Computed values

## In$_2$BPAs$_2$ [I$\bar{4}$m2]
GGA-PBE results
density: 5.122 g/cm³
mean distance to the nearest neighbour: 2.389 Å
lattice constant a: 3.926 Å
lattice constant c: 17.72 Å
mean distance from the B site to its 4 nearest neighbours: 2.251 Å

## In3PSb2 [Imm2]
GGA-PBEsol results
density: 5.478 g/cm³
mean distance to the nearest neighbour: 2.643 Å
lattice constant a: 4.458 Å
lattice constant b: 13.38 Å
lattice constant c: 6.290 Å
mean distance from the In site to its 4 nearest neighbours: 2.733 Å

## ordered SrZr$_{0.5}$Ti$_{0.5}$O$_3$ [P4mm]
GGA-PBE results
density: 5.056 g/cm³
mean distance to the nearest neighbour: 2.118 Å
lattice constant a: 4.044 Å
lattice constant c: 8.240 Å
shortest distance from Ti to another atom: 1.827 Å

## Cd$_2$PI [P3m1]
GGA-PBEsol results
density: 5.131 g/cm³
mean distance to the nearest neighbour: 2.593 Å
lattice constant a: 4.349 Å
lattice constant c: 7.562 Å
mean distance from the Cd site to its first shell of neighbours: 2.497 Å

## ScAl$_2$BN$_4$ [P3m1]
rev-vdW-DF2 results
density: 4.052 g/cm³
mean distance to the nearest neighbour: 2.004 Å
lattice constant a: 2.849 Å
lattice constant c: 9.664 Å
mean distance from the Sc site to its 3 nearest neighbours: 2.178 Å

## ordered Sc$_{0.25}$In$_{0.25}$Al$_{0.5}$N [Imma], Imma order with 46% unlike pairs
GGA-PBEsol results
density: 5.550 g/cm³
mean distance to the nearest neighbour: 2.110 Å
lattice constant a: 6.093 Å
lattice constant b: 6.145 Å
lattice constant c: 8.623 Å

## scandium copper gallium oxide (ScCu$_2$GaO$_4$) [C2/m]
GGA-PBEsol results
density: 5.372 g/cm³
mean distance to the nearest neighbour: 1.883 Å
lattice constant a: 11.53 Å
lattice constant b: 3.095 Å
lattice constant c: 5.366 Å
β of the conventional cell: 99.15 °

## GeBi2Se2Te2 [R3m]
rVV10 results
density: 6.859 g/cm³
mean distance to the nearest neighbour: 2.982 Å
lattice constant a: 4.294 Å
lattice constant c: 41.10 Å
mean distance from the Bi site to its 6 nearest neighbours: 3.073 Å

## Hg2Ga2SSe3 [P3m1]
PBE+D3(BJ) results
density: 7.044 g/cm³
mean distance to the nearest neighbour: 2.547 Å
lattice constant a: 3.722 Å
lattice constant c: 15.90 Å
mean distance from the Hg site to its 4 nearest neighbours: 2.685 Å

## Au$_2$CuSn intermetallic [Pmm2]
GGA-PBEsol results
density: 13.90 g/cm³
mean distance to the nearest neighbour: 2.746 Å
lattice constant a: 4.390 Å
lattice constant b: 6.111 Å
lattice constant c: 5.131 Å
mean distance from the Au site to its 12 nearest neighbours: 2.912 Å

## ordered Ba$_{0.5}$Sr$_{0.5}$ZrO$_3$ [Amm2]
GGA-PBEsol results
density: 5.819 g/cm³
mean distance to the nearest neighbour: 2.201 Å
lattice constant a: 8.303 Å
lattice constant b: 5.873 Å
lattice constant c: 5.893 Å
mean distance from the Zr site to its 6 nearest neighbours: 2.080 Å

## CaCu$_2$ZrSn$_2$ intermetallic [R3m]
GGA-PBE results
density: 6.293 g/cm³
mean distance to the nearest neighbour: 2.700 Å
lattice constant a: 4.479 Å
lattice constant c: 22.59 Å
mean distance from the Cu site to its 8 nearest neighbours: 2.771 Å

## hafnium vanadium aluminum carbide (Hf$_3$V$_3$Al$_6$C$_{10}$) [P$\bar{3}$m1]
GGA-PBEsol results
density: 6.730 g/cm³
mean distance to the nearest neighbour: 2.067 Å
lattice constant a: 3.262 Å
lattice constant c: 25.97 Å
mean distance from the V site to its 6 nearest neighbours: 2.210 Å

## WGeSiO6 [P2]
GGA-PBE results
density: 4.267 g/cm³
mean distance to the nearest neighbour: 1.705 Å
lattice constant a: 4.687 Å
lattice constant b: 6.454 Å
lattice constant c: 5.338 Å
β of the conventional cell: 113.5 °

## tungsten vanadium selenide (WVSe$_4$) [P$\bar{6}$m2]
PBE+D3(BJ) results
density: 7.796 g/cm³
mean distance to the nearest neighbour: 2.508 Å
lattice constant a: 3.285 Å
lattice constant c: 12.55 Å
mean distance from the V site to its 6 nearest neighbours: 2.480 Å

## HfSi$_2$O$_6$ [C222]
GGA-PBE results
density: 3.542 g/cm³
mean distance to the nearest neighbour: 1.664 Å
lattice constant a: 5.211 Å
lattice constant b: 9.892 Å
lattice constant c: 6.016 Å
mean distance from the Hf site to its 4 nearest neighbours: 1.941 Å

## thortveitite (Sc$_2$Si$_2$O$_7$) [C2/m]
r²SCAN results
density: 3.368 g/cm³
mean distance to the nearest neighbour: 1.710 Å
lattice constant a: 6.524 Å
lattice constant b: 8.520 Å
lattice constant c: 4.694 Å
β of the conventional cell: 102.7 °
experimental value: density = 3.3 g/cm³ (thortveitite), a = 6.503, b = 8.498, c = 4.682 Å (structure refinement, on the paper's own axes)

## TiHfCo2Si2 [P21/m]
GGA-PBE results
density: 8.056 g/cm³
mean distance to the nearest neighbour: 2.417 Å
lattice constant a: 6.248 Å
lattice constant b: 3.774 Å
lattice constant c: 7.000 Å
β of the conventional cell: 90.67 °

## tin nitride (Sn$_3$N$_4$) [I$\bar{4}$3d]
GGA-PBE results
density: 6.392 g/cm³
mean distance to the nearest neighbour: 2.076 Å
lattice constant a: 7.538 Å
shortest distance from Sn to another atom: 2.076 Å
experimental value: Sn3N4 (γ, spinel, Fd-3m): density = 7.42 g/cm³

## lead zirconium tin oxide (Pb$_2$ZrSnO$_6$) [Fm$\bar{3}$m]
GGA-PBE results
density: 8.343 g/cm³
mean distance to the nearest neighbour: 2.243 Å
lattice constant a: 8.308 Å
mean distance from the Sn site to its 6 nearest neighbours: 2.067 Å

## H$_2$TaBiS$_6$ [R3]
PBE+D3(BJ) results
density: 5.624 g/cm³
mean distance to the nearest neighbour: 2.013 Å
lattice constant a: 6.116 Å
lattice constant c: 15.98 Å
mean distance from the Bi site to its 6 nearest neighbours: 2.775 Å

## half-Heusler HfNiSi, -3% biaxial strain in the (001) plane
GGA-PBEsol results
density: 9.776 g/cm³
mean distance to the nearest neighbour: 2.448 Å
shortest distance from Hf to its first shell of neighbours: 2.448 Å
longest distance from Hf to its first shell of neighbours: 2.448 Å
strain normal to the (001) plane: 2.337 %

## ordered Sn$_{0.25}$Ge$_{0.75}$O$_2$ [C2/m]
GGA-PBEsol results
density: 6.374 g/cm³
mean distance to the nearest neighbour: 1.907 Å
lattice constant a: 8.975 Å
lattice constant b: 5.958 Å
lattice constant c: 4.528 Å
β of the conventional cell: 90.80 °

## ordered AgGaS$_{0.25}$Se$_{1.75}$ [P3m1], at 2 GPa
rev-vdW-DF2 results
density: 5.700 g/cm³
mean distance to the nearest neighbour: 2.484 Å
mean distance from the Ag site to its first shell of neighbours: 2.497 Å